Computed values

NiAl$_{5}$ (space group P2/m, monoclinic), (001) face, 12.9 Å film | r2SCAN (remark: doubtful: the cells may differ in a second way, such as a distortion that only some of them made, so their differences needn't come from the stated change) | vacuum work function 4.1 eV
TiNbSi$_{4}$ (space group F222, orthorhombic), Zr$_\text{Ti}$, 16.7% Zr | LDA | density of states within about 0.4 eV of the Fermi energy 0.264 states/eV per atom
Sn$_{2}$CGe (space group P3m1, trigonal) | PW91 | density of states within about 0.4 eV of the Fermi energy 0.224 states/eV per atom
Si$_{7}$C (space group P$\bar{4}$3m, cubic) | WC | average volume per atom 17 Å³/atom
rock salt MgTe | r2SCAN | ΔH$_{f}$ -1.0 eV atom⁻¹; vs experimental value: MgTe (phase not stated): formation enthalpy -209.3 kJ/mol (298.15 K)
rock salt ZnO, (001) face, 6.4 Å film | HSE06@PBE | E$_{vac}$ − E$_{VBM}$ 6.4 eV; vs experimental value: ZnO (P63mc): ionisation energy 7.82 eV (photoemission threshold)
CaMgO$_{4}$ (space group P2$_{1}$/c, monoclinic), (001) face, 10.3 Å film | MACE-MPA-0 (machine-learned potential) | surface energy 0.6 J/m2
Cs$_{2}$PdCl$_{6}$ (space group Fm$\bar{3}$m, cubic) | GW (G0W0 from PBEsol) | calculated band gap E$_{g}$ 3.6 eV
ordered WGe$_{0.5}$Si$_{1.5}$ (space group Amm2, orthorhombic), (010) face, 9.2 Å film | PBE | density of states within about 0.2 eV of the Fermi energy 0.554 states/eV per atom
ordered GaTe$_{0.5}$Se$_{0.5}$, freestanding sheet | r2SCAN (remark: doubtful: it includes the strain energy of another functional's geometry) | ΔH$_{f}$ -0.5 eV atom⁻¹
Cd$_{3}$CoSe$_{2}$S$_{2}$ (space group Amm2, orthorhombic) | optB88-vdW | net spin moment 0.4 μB/atom
CGe$_{2}$Si$_{5}$ (space group R3m, rhombohedral), Ga$_\text{Ge}$ (site 2 of 2), 1 in 8 | PBEsol (remark: doubtful: it includes the strain energy of another functional's geometry) | ΔE$_{sub}$ 0.3 eV
ScGaO3 (space group C2/m), (100) surface, 19.0 Å film | MACE-MPA-0+D3(BJ) (machine-learned potential) | surface energy 0.8 J/m2
Ti2N2O (space group Cmc21), neutral N vacancy, 30-atom cell, from the pure elements | SevenNet-l3i5 (machine-learned potential) | E$_{f}$ 3.7 eV
InGaBP3 (space group P3m1), (11-20) surface, 3.7 Å film | PW91 | electron affinity 3.7 eV
MoNi (space group P4/mmm, tetragonal), W$_\text{Mo}$, under +1.6% of biaxial strain in the (001) plane, 25% W | PBEsol | a 2.649 angstrom | lattice constant c 3.680 angstrom | average bond length at the dopant site (12 nearest neighbors) 2.633 angstrom | relative variation of the volume per atom 0.106 %
InAs (space group Imm2, orthorhombic), neutral In$_\text{As}$, under +2.25% of biaxial strain in the (110) plane, 32-atom cell, As-rich | PBE+D4 (remark: doubtful: it includes the strain energy of another functional's geometry) | E$_{f}$ 2.0 eV
InBi (space group P4/nmm), (001) surface, 10.0 Å film | LDA | calculated band gap E$_{g}$ 0.0 eV
ZnWO$_{4}$ (space group P2/c, monoclinic), (010) face, 11.4 Å film | MS2 | E$_{vac}$ − E$_{VBM}$ 7.3 eV
TiNbCo$_{4}$ (space group F$\bar{4}$3m, cubic), Mo$_\text{Nb}$, 1 in 4 | revPBE | density of states within about 0.4 eV of the Fermi energy 1.470 states/eV per atom | spin polarization P close to the Fermi level -9.83 % | largest local spin magnetic moment μ$_{spin}$ 0.412 μ_B
TiMoN$_{2}$ (space group P$\bar{3}$m1, trigonal), (10$\bar{1}$0) face, 7.4 Å film | PBEsol | average nearest-neighbour interatomic distance 2.067 angstrom | distance between the top and bottom atomic planes of the slab 6.117 angstrom | separation of the closest pair of atoms 1.981 angstrom
KInS$_{2}$ (space group R$\bar{3}$m, rhombohedral), (11$\bar{2}$0) face, 5.9 Å film | PBE | electron affinity 2.9 eV
2H-MoTe$_{2}$ (space group P6$_{3}$/mmc, hexagonal), freestanding sheet, 1 layer | LDA | electron affinity 3.9 eV; vs experimental value: MoTe2 (P63/mmc): electron affinity 4.14 eV (film, 5.6 nm, UPS valence edge combined with the Tauc gap)
CoRh (space group P4/mmm, tetragonal), (110) face, 5.6 Å film | LDA | vacuum work function 4.9 eV
CuNiSeTe (space group R3m, rhombohedral), (11$\bar{2}$0) face, 5.5 Å film | PBEsol | average nearest-neighbour interatomic distance 2.411 angstrom | distance between the top and bottom atomic planes of the slab 3.514 angstrom | separation of the closest pair of atoms 2.304 angstrom
Nb (space group Im$\bar{3}$m, cubic), (110) face, 7.0 Å film | r2SCAN (remark: doubtful: it includes the strain energy of another functional's geometry) | surface energy 2.2 J/m2; vs experimental value: Nb (Im-3m): mean surface energy 2.1 J/m² (high temperature, near melting point)
rock salt PbSe, (001) face, 15.3 Å film | WC (remark: doubtful: it includes the strain energy of another functional's geometry) | surface energy 0.3 J/m2
MnFeNi (space group P3m1), (11-20) surface, 6.1 Å film | PBEsol (remark: doubtful) | density of states within about 0.2 eV of the Fermi energy 1.629 states/eV per atom
Li$_{3}$TlTeSe$_{2}$ (space group P4/mmm, tetragonal) | WC (remark: doubtful: it includes the strain energy of another functional's geometry) | formation energy referenced to the Pm$\bar{3}$m phases of Li$_{3}$TlTe$_{3}$ and Li$_{3}$TlSe$_{3}$ 20.31 meV atom⁻¹
Ta$_{2}$Se (space group P4/nmm, tetragonal) | PBEsol | ΔH$_{f}$ -0.5 eV atom⁻¹
B20 RuSi, (001) face, 7.0 Å film | HSE06 | vacuum work function 4.8 eV
CoAg (space group R$\bar{3}$m, rhombohedral) | PBEsol | net spin moment 0.8 μB/atom